Task: estimate the DFT (PBEsol) result for a (11$\bar{2}$0) slab of AlGaO$_{3}$ (#148) (4.9 Å thin film).
Answer: theoretical band gap 2.12 eV
As measured, AlGaO3 (alloy, R-3c) has a band gap of 6.45 eV (film, XPS energy-loss onset).

Task: estimate the r2SCAN meta-GGA result for Ge$_{7}$Si$_{5}$ (#146).
Answer: formation energy per atom 0.03 eV/atom

Task: estimate the HSE06 hybrid DFT result for the (11-20) surface of β-MoSi2 (P6222) (8.4 Å film).
Answer: theoretical band gap 0.00 eV

Q: What does DFT (PBEsol) give for ordered Cd$_{0.5}$Zn$_{0.5}$O (#65)?
A: The formation energy per atom is -1.22 eV/atom.

Q: What does HSE06@PBE give for α-N$_{4}$Si$_{3}$?
A: The theoretical maximum gap around the Fermi energy is 6.131 eV and the theoretical highest occupied to lowest unoccupied eigenvalue gap is 6.131 eV.
Experiment gives it an optical gap of 5.6 eV (powder, diffuse reflectance edge).

Q: What does SevenNet-l3i5 (machine-learned potential) give for CuPt-ordered InAs$_{0.5}$Sb$_{0.5}$?
A: The volume per atom is 33.1 Å3/atom.

Task: estimate the DFT (PBE) result for LiSr$_{3}$ (#225) (remark: doubtful).
Answer: direction-averaged ω$_{p}$ 2.915 eV

Q: What does r²SCAN+rVV10 give for a neutral Mo vacancy in 2H-MoS2 (P63/mmc) (24-atom cell)?
A: The total spin magnetic moment of the cell is 1.938 Bohr magnetons and the highest spin moment of any atom is 0.280 Bohr magnetons.